DFT results

Compound	Space group	System	Method	Remark	Result	experimental value
Cu4 Sc1 Ti1 Zr6	I4mm	(001)-plane biaxial strain: -1.2%	r2SCAN+SOC	-	calculated band gap 0.0 eV	-
Ag2 Ga1 Ge1 Sr1	Imm2	-	DFT (PBEsol)	-	electron-phonon resistivity at 300 K 36 μΩ-cm	-
W2Mo	Cmmm	-	HSE06 hybrid DFT	-	mean density of states in a window of roughly ±0.2 eV centred on EF 0.374 states/eV per atom	-
Fe1 Ru1 Sn1 Zr1	F-43m	ε_[110] = +1.6%, uniaxial	MACE-MPA-0 (machine-learned potential)	without LO-TO splitting	ω_max(Γ) 200 1/cm	-
Ba3 O9 Ti1 Zr2	P-3m1	-	DFT (PBEsol)	-	formation enthalpy -3.3 eV atom⁻¹	-
ZnSnTeO6	P312	-	SCAN+rVV10	-	conduction-band effective mass 0.25 m₀	-
zinc-blende magnesium telluride	-	ε_[001] = -3.6%, uniaxial	PET-OMat-S+D3(BJ) (machine-learned potential)	-	atomic volume 33 Å3/atom	unstrained MgTe (P63mc): volume 33.00 Å³/atom (diffraction)
CdHg2ZnTeS3	Amm2	-	Stillinger-Weber (force field)	-	atomic volume 26 Å3/atom	-
Fe1 Ga1 Mn1 Ni1	F-43m	-	HSE06 hybrid DFT	-	mean density of states in a window of roughly ±0.2 eV centred on EF 0.859 states/eV per atom; spin polarisation in the vicinity of the Fermi level -70.45 %; largest single-site spin moment (m_max) 4.018 μB	-
Al2 Ni1	Cmcm	-	BEEF-vdW	-	atomic volume 14 Å3/atom	-
Ga2 Ni1 Rh3	Cmmm	-	SevenNet-l3i5 (machine-learned potential)	-	bulk elastic modulus 201 GPa	-
F2 Gd1 O2 Y1	C2/m	-	DFT (PBEsol)	-	atomic volume 13 Å3/atom	-